Calculated properties

r2SCAN+rVV10 predicts that monoclinic Sn3Se2I2 [C2/m, No. 12] has a volume of 34 Å³ per atom.

LDA+U gives Co2As2O7 [C2/m] (at 15 GPa) a volume of 10 Å³ per atom. As measured, Co2As2O7 (P-1) at ambient pressure has a volume of 11.81 Å³/atom (295 K, diffraction).

SevenNet-l3i5 (machine-learned potential) gives orthorhombic Hf4CN3 [Amm2, No. 38] a volume of 12 Å³ per atom.

PET-OMAD-S (machine-learned potential) gives monoclinic ordered Sc0.5Ga0.5N [Cm, No. 8] a volume of 12 Å³ per atom.

rVV10 predicts that orthorhombic ordered HgBr1.5I0.5 [Pmm2, No. 25] has a volume of 35 Å³ per atom.

PBEsol predicts that orthorhombic BeCdSeTe [Pmm2, No. 25] (+0.5% uniaxial strain parallel to [001]) has a volume of 25 Å³ per atom.

r2SCAN-L predicts that cubic HfAuCu4 [F-43m, No. 216] has a volume of 14 Å³ per atom.

LDA predicts that rhombohedral Nb2VS3 [R32, No. 155] has a volume of 14 Å³ per atom.

r²SCAN gives H4SnNBr3 [R3] a volume of 23 Å³ per atom.

r2SCAN+rVV10 predicts that orthorhombic TiPS [Immm, No. 71] has a volume of 15 Å³ per atom.

MACE-MPA-0 (machine-learned potential) gives orthorhombic VRu5 [Cmmm, No. 65] a volume of 14 Å³ per atom.

HSE06 predicts that tetragonal Mg2ScSn [P4/mmm, No. 123] (pressure: 6 GPa) has a volume of 20 Å³ per atom.

OFR2 predicts that trigonal Pb2CdS2Se [P-3m1, No. 164] has a volume of 25 Å³ per atom.

MACE-MPA-0 (machine-learned potential) predicts that monoclinic Ba3SrAu2O4I2 [Cm, No. 8] has a volume of 29 Å³ per atom.

PBEsol predicts that monoclinic Ag2Ga2TeSe3 [C2, No. 5] has a volume of 26 Å³ per atom.

PBEsol gives tetragonal Fr2KScBr2Cl4 [I4/mmm, No. 139] a volume of 34 Å³ per atom.

PBEsol gives rhombohedral Cd3HgSTe3 [R3m, No. 160] a volume of 32 Å³ per atom.

vdW-DF-cx gives tetragonal RbK4CuO2Se [P4/mmm, No. 123] a volume of 28 Å³ per atom.

r2SCAN0 gives rhombohedral Al4C3 [R-3m] a volume of 11 Å³ per atom. When Al4C3 (R-3m) is measured, the volume is 11.42 Å³/atom (diffraction).

MEAM (force field) gives fcc Ca [Fm-3m, No. 225] a volume of 43 Å³ per atom. Experimentally, it has a volume of 43.34 Å³/atom (diffraction).

PBEsol gives tetragonal Zr4GaSi [I422, No. 97] a volume of 19 Å³ per atom.

MS-PBEl predicts that ScGaZnO4 [R3m] (+1.5% biaxial strain in the (0001) plane) has a volume of 12 Å³ per atom.

r2SCAN-L predicts that tetragonal ZrTiNi [P4/nmm, No. 129] has a volume of 17 Å³ per atom.

HISS gives AgZnVO4 [I-4] a volume of 15 Å³ per atom.

HSE06 gives orthorhombic Zr4Mo4Al3Ga [Amm2, No. 38] a volume of 18 Å³ per atom.

AM05 predicts that orthorhombic InAl4SbAs4 [Imm2, No. 44] ((001) in-plane biaxial strain of +1.5%) has a volume of 26 Å³ per atom.

r²SCAN gives TiZrCrMo3 [R3m] a volume of 17 Å³ per atom.

TM gives Co2GaGe [Fm-3m] (+1.5% biaxial strain in the (001) plane) a volume of 12 Å³ per atom.

rVV10 gives monoclinic NbW2S4Te2 [Cm, No. 8] (pressure: 1.5 GPa) a volume of 21 Å³ per atom.

r²SCAN predicts that tetragonal HfNi2Si2 [I4/mmm, No. 139] has a volume of 13 Å³ per atom.

r²SCAN gives CdZn2Te3 [Cc] (+1.5% biaxial strain in the (001) plane) a volume of 31 Å³ per atom.

PET-MAD-S 1.6+D3(BJ) (machine-learned potential) gives CuGa2AsS2 [I-4m2] (+2% uniaxial strain along [100]) a volume of 20 Å³ per atom.